DFT results

Sc4IrCoNi2 [R-3m], (11-20) surface, 6.6 Å film / BLYP / WF 3.02 eV
UAsTe (100) surface [P4/nmm], 6.1 Å thick film / SCAN+rVV10 (remark: doubtful: the cells may be in different spin or electronic states, so their differences needn't come from the stated change) / WF 4.12 eV
Pd5Sn, (110)-oriented film, ~9 Å slab cut parallel to the {111} planes of the cubic parent structure / HSEsol / WF 5.05 eV
LaIrPdGa2 (100) surface [P4/nmm], 4.3 Å thick film / r2SCAN+SOC / WF 3.47 eV
HfVS2Se2 [Cm], nanosheet, 2-layer / optPBE-vdW (remark: doubtful) / WF 5.86 eV
CrRh2, (010)-oriented film, ~14 Å thick ({10-10} of the parent hexagonal lattice), outermost Rh replaced by Co / PBEsol (remark: doubtful) / WF 4.98 eV
BaIr2Sn2 (100) surface [P4/nmm], 6.8 Å thick film / r2SCAN / WF 3.50 eV
TaCoNiAl [F-43m], (110) surface, 6.3 Å film / HSE06 / WF 4.56 eV
BaSrPtZn (11-20) surface [R3m], 8.9 Å thick film / HSE06 / WF 2.64 eV
Ni4Cu4Zn [I4/mmm], (001) surface, 7.1 Å film / vdW-DF3-opt1 / WF 5.07 eV
LaRuGe3 (100) surface [I4mm], 4.4 Å thick film / PBEsol / WF 4.25 eV
BaCuSn (100) surface [P4/nmm], 9.4 Å thick film / LDA / WF 2.55 eV
NiAs-type TiS (11-20) surface, 11.2 Å thick film / PBEsol / WF 3.73 eV
layered LiRhO2 [R-3m], (11-20) surface, 7.6 Å film / PBEsol / WF 4.33 eV
RuRhCoAl3 (11-20) surface [P3m1], 8.3 Å thick film / r2SCAN+rVV10 / WF 4.85 eV
Ni3CuSn3 (010) surface [Cm], 10.1 Å thick film / TM / WF 4.53 eV
PtTe2 [C2/m], nanosheet, 2-layer / LDA / WF 4.66 eV; vs observed: PtTe2 (1T, P-3m1): work function 4.65 eV (single crystal, (001) face, ultraviolet photoelectron spectroscopy)
Y2InN (110) surface [Cmcm], 10.3 Å thick film / PBEsol / WF 2.99 eV
Sc2IrCo [Fm-3m], (110) surface, 11.1 Å film / PBEsol / WF 4.03 eV
LaAgZn2 [Pnma], (001) surface, 15.3 Å film / r2SCAN+SOC / WF 2.81 eV
Co3AuSn2 (10-10) surface [P-3m1], 14.9 Å thick film / PBEsol / WF 4.57 eV
ZrNbAlC (10-10) surface [P-3m1], 8.3 Å thick film / r2SCAN / WF 3.92 eV
Hf2RhZn, (110) film, about 9 Å thick, with Au for the outermost Rh / r2SCAN / WF 4.51 eV
RuPtNi2 (110) surface [P4/mmm], 11.2 Å thick film / HSE06 / WF 5.02 eV